When SnCu2Au3 (space group R32, #155) is calculated with DFT (PBEsol), the lowest zone-centre optic mode frequency (negative when imaginary) is 16.77 1/cm.

We ran hybrid DFT (HSE06) on Al6In2AgZn (space group Amm2, #38) and found that its theoretical band-gap energy is 0.00 eV.

We ran DFT (PBEsol) on Ni2Ta4S7O5 (space group Amm2) (remark: doubtful) and found that its spin polarization around the Fermi energy is -18.12 %.

When Mg2SiO4 (space group I-42d) (at 3 GPa) is calculated with DFT (r2SCAN) (remark: without LO-TO splitting), the top zone-centre optical mode is 970 1/cm. As measured, Mg2SiO4 (spinel, Fd-3m) at ambient pressure has a highest zone-centre phonon of 837 cm⁻¹ (powder, micro-Raman).

We ran DFT (r2SCAN) on GaSc2N3 (space group I4/mmm, #139) (under 6 GPa pressure) and found that its theoretical band-gap energy is 0.80 eV.

We ran hybrid DFT (HSE06) on CdLi2I4 (space group P-42m, #111) (-1.2% biaxial strain parallel to (001)) and found that its theoretical band-gap energy is 3.64 eV.

We ran PBEsol+DMFT on NbSnHf2O8 (space group Cmm2, #35) and found that its theoretical band-gap energy is 0.00 eV.

We ran PET-OMat-S (machine-learned potential) on CuNiRuTi3 (space group P4mm, #99) and found that its V/N is 14.3 Å³/atom.

When stannite-type SnZnCu2S4 is calculated with r2SCANh, the theoretical lowest direct band-gap energy E_dir is 1.071 eV.

When TaNbC2 (space group I41/amd) is calculated with PET-OMat-S (machine-learned potential), the lowest zone-centre optic mode frequency (negative when imaginary) is 107.1 1/cm.

We ran hybrid DFT (HSE06) on CuBiO2 (space group P63/mmc, #194) (same cell size and shape as YCuO2) and found that its theoretical lowest direct band-gap energy E_dir is 2.721 eV.

When SnSi5C6 (space group P31m) is calculated with DFT-LDA, the m_e* is 0.37 mₑ.

When ZnHg2Se3 (space group P3m1, #156) is calculated with SOGGA (remark: without LO-TO splitting), the top zone-centre optical mode is 216 1/cm.

When ordered Ga0.75Al0.25P0.5As0.5 (space group R3m, #160) (+3% biaxial strain parallel to (11-20), zero out-of-plane strain) is calculated with DFT (PBEsol), the strain energy is 21.26 meV atom⁻¹ and the mean in-plane normal stress in the tension-positive convention is 4.965 GPa.

When ZrLu3 (space group Pm-3m, #221) is calculated with DFT (PBEsol), the DOS near E_F (about ±0.2 eV) is 1.292 states/eV per atom, the Voigt–Reuss–Hill shear modulus is 33.55 GPa, the polycrystalline Young's modulus (Hill) is 84.50 GPa, the elastic constant C11 is 88.70 GPa, the elastic constant C12 is 43.43 GPa and the elastic constant C44 is 43.67 GPa.

When NbNi3 (space group Pmmn) (-1.6% biaxial strain in the (010) plane) is calculated with PET-OMat-S (machine-learned potential), the lowest zone-centre optic mode frequency (negative when imaginary) is 140.5 1/cm.

We ran hybrid DFT (HSE06) on Ta2WTi3 (space group Amm2) (on the lattice of Ta2WMo3) and found that its DOS near E_F (about ±0.2 eV) is 0.955 states/eV per atom.

When AlHg3La (space group I4mm, #107) is calculated with r2SCAN+SOC, the V/N is 23.8 Å³/atom.

When ordered In0.8Al0.2Sb (space group Imm2, #44) is calculated with DFT (r2SCAN), the theoretical lowest direct band-gap energy E_dir is 0.368 eV.

When Pt3Mg (space group Pm-3m) is calculated with rSCAN, the V/N is 15.2 Å³/atom. As measured, Pt3Mg (P4/mmm) has a volume of 14.00 Å³/atom (diffraction).

When RhAuO2 (space group R-3m, #166) is calculated with RPA@r2SCAN, the formation energy is -0.60 eV per atom.

When In2AlSb3 (space group P3m1) is calculated with PBEsol+D3(BJ), the formation energy is 0.00 eV per atom.

When Sc2TiNbGe2 (space group P-4m2) is calculated with DFT (r2SCAN), the formation energy is -0.78 eV per atom.

We ran hybrid DFT (HSE06) on ordered K0.5Na0.5InI2 (space group P2/m, #10) and found that its formation energy is -1.06 eV per atom.